We ran PET-OMat-S (machine-learned potential) on hexagonal ordered Co2Ge0.5Si0.5 (P-6m2, #187) and found that its formation energy is -0.2 eV per atom.
Measurements on unstrained InPO4 (Cmcm) find a density of 4.9 g/cm³. We ran r2SCAN on orthorhombic indium phosphate (InPO4) (Pnma, #62) (+2.4% strain applied along the [010] axis) and found that its lattice constant a is 8.866 Å, its lattice constant b is 7.093 Å, its lattice constant c is 4.802 Å, its density is 4.614 g/cm³, its mean distance to the nearest neighbour is 1.621 Å and its shortest distance from In to its first shell of neighbours is 2.057 Å.
We ran LAK on CaAl2 (I4/mmm) (on the lattice of CaMg2) and found that its density of states within about 0.2 eV of the Fermi level is 0.414 states/eV per atom.
We ran PBEsol+D3 on Cd7HgS8 (Cm) and found that its mean electron effective mass is 0.11 electron masses.
When monoclinic Ta2S5 (C2/m, #12) is calculated with HSE06, the calculated smallest direct gap is 0.629 eV.
When trigonal ordered Ge0.5Si0.5C (P3m1, #156) is calculated with GLLB-SC, the calculated band gap is 2.4 eV.
We ran MACE-MPA-0 (machine-learned potential) on IrPt (P-3m1) and found that its formation energy is 0.1 eV per atom.
We ran r2SCAN on hexagonal NbScB4 (P6/mmm, #191) and found that its volume is 10 Å³ per atom.
We ran LDA on 2H-Si0.5Ge0.5 (-1.5% strain applied along the [1-100] axis) and found that its energy relative to the unstrained cell is 2.417 meV/atom and its uniaxial stress, positive in tension is -2.515 GPa.
As measured, unstrained HfO2 (phase not stated) has a band gap of 5.5 eV (approximate). We ran LDA on t-hafnium oxide (+1.6% (001) biaxial strain, out-of-plane dimension fixed) and found that its calculated band gap is 4.3 eV.
When trigonal Sn4C9Si3 (P3m1, #156) (4 GPa) is calculated with rVV10, the density of states within about 0.4 eV of the Fermi level is 0.164 states/eV per atom.
We ran PBE+D3(BJ) on monoclinic Sb4SSe2Te3 (Cm, #8) (biaxially strained by +2% in the (001) plane) and found that its longest distance from Se to its first shell of neighbours is 3.013 Å and its strain normal to the (001) plane is -1.522 %.
When orthorhombic NiPdSi2 (Pmn2_1, #31) (+1% strain applied along the [001] axis) is calculated with PBE, the calculated band gap is 0.0 eV.
When monoclinic ordered Sn0.5Si0.5Se2 (C2, #5) (+1% (001) biaxial strain, out-of-plane dimension fixed) is calculated with PBEsol, the calculated smallest direct gap is 0.939 eV.
We ran PBEsol on ZnGaPS (R3m) (-0.5% biaxial strain in the (0001) plane) (remark: without LO-TO splitting) and found that its highest zone-center phonon frequency is 376 cm⁻¹.
As measured, CuGaS2 (I-42d) has a band gap of 2.47 eV (295 K, E0(A) transition). When CuGaS2 (Pmn21) is calculated with HSE06, the calculated band gap is 0.0 eV.
Measurements on unstrained ScNaF4 (P31) find a volume of 12.50 Å³/atom (293 K, diffraction). When ScNaF4 (R-3m) (+1.6% uniaxial strain along [0001]) is calculated with PBE, the volume is 13 Å³ per atom.
When trigonal PtMn2O3 (P-3m1, #164) (in the Mn2NiO3 lattice) is calculated with PBEsol, the net magnetic moment is 1.2 μB per atom.
When wurtzite InN (P63mc) (-1% biaxial strain in the (11-20) plane) is calculated with SevenNet-l3i5+D3(BJ) (machine-learned potential), the lowest optical phonon at the zone centre (negative if imaginary) is 84.41 cm⁻¹.
When hexagonal Nb5TaC6 (P-6, #174) (biaxially strained by +1% in the (0001) plane) is calculated with PBE, the density of states within about 0.4 eV of the Fermi level is 0.540 states/eV per atom.
We ran LDA on trigonal ordered ZnS0.5Se0.5 (P3m1, #156) (biaxially strained by -0.75% in the (0001) plane) (remark: without LO-TO splitting) and found that its highest zone-center phonon frequency is 315 cm⁻¹.
When rhombohedral Hf2V4C5 (R-3m, #166) is calculated with PBEsol, the density of states within about 0.4 eV of the Fermi level is 0.499 states/eV per atom.
We ran SevenNet-0 (machine-learned potential) on orthorhombic Te2SO9 (Cmmm, #65) (remark: without LO-TO splitting) and found that its highest zone-center phonon frequency is 850 cm⁻¹.
Measurements on unstrained ZnS (10-layer polytype, P63mc) find a volume of 19.76 Å³/atom (diffraction). We ran PBEsol on 10H-zinc sulfide (-3% strain applied along the [1-100] axis) and found that its volume is 19 Å³ per atom.
When rhombohedral NdLaH6 (R-3m, #166) (biaxially strained by +0.75% in the (0001) plane) is calculated with PET-OMat-S (machine-learned potential), the energy relative to the unstrained cell is 0.746 meV/atom and the mean in-plane stress, positive in tension is 1.498 GPa.
When tetragonal Ni2LuB2Si (I4/mmm, #139) is calculated with PBEsol, the density of states within about 0.2 eV of the Fermi level is 0.350 states/eV per atom, the Drude plasma energy (mean over directions) is 4.781 eV, the Drude plasma energy (in the basal plane) is 4.754 eV, the Drude plasma energy (along c) is 4.835 eV, the resistivity times mean free path, ρλ (mean over directions) is 12.56 10⁻¹⁶ Ω m² and the resistivity times mean free path, ρλ (in the basal plane) is 12.81 10⁻¹⁶ Ω m².
When cubic Al3Rh (Pm-3m, #221) (+1% strain applied along the [111] axis) is calculated with PET-OMat-S (machine-learned potential) (remark: without LO-TO splitting), the highest zone-center phonon frequency is 358 cm⁻¹.
In experiments on unstrained BAs (zinc blende, F-43m), the highest zone-centre phonon is 698 cm⁻¹ (single crystal, 294 K, Raman spectroscopy). When hexagonal boron arsenide (BAs) (P6_3/mmc, #194) (biaxially strained by +1.5% in the (0001) plane) is calculated with r²SCAN+rVV10 (remark: without LO-TO splitting), the highest zone-center phonon frequency is 791 cm⁻¹.
When orthorhombic Cu3Co3La2 (Pmmm, #47) (biaxially strained by +1.2% in the (001) plane) is calculated with PET-OMat-S (machine-learned potential), the volume is 16 Å³ per atom.
We ran PBE on rhombohedral ordered Zr0.5Ti0.5N (R-3m, #166) (10 GPa) and found that its lattice constant a is 3.102 Å, its lattice constant c is 15.12 Å, its density is 6.609 g/cm³, its mean distance to the nearest neighbour is 2.165 Å, its shortest distance from Ti to its first shell of neighbours is 2.140 Å and its longest distance from Ti to its first shell of neighbours is 2.140 Å.
Measurements on GeO2 (rutile, P42/mnm) at ambient pressure find a band gap of 4.68 eV. When tetragonal germanium dioxide (4.5 GPa) is calculated with HSE03, the calculated smallest direct gap is 3.007 eV.
When ZnBaPF (P4/nmm) is measured, the volume is 20.42 Å³/atom (293 K, diffraction). When tetragonal ZnBaPF (P4/nmm, #129) is calculated with PBE, the volume is 21 Å³ per atom.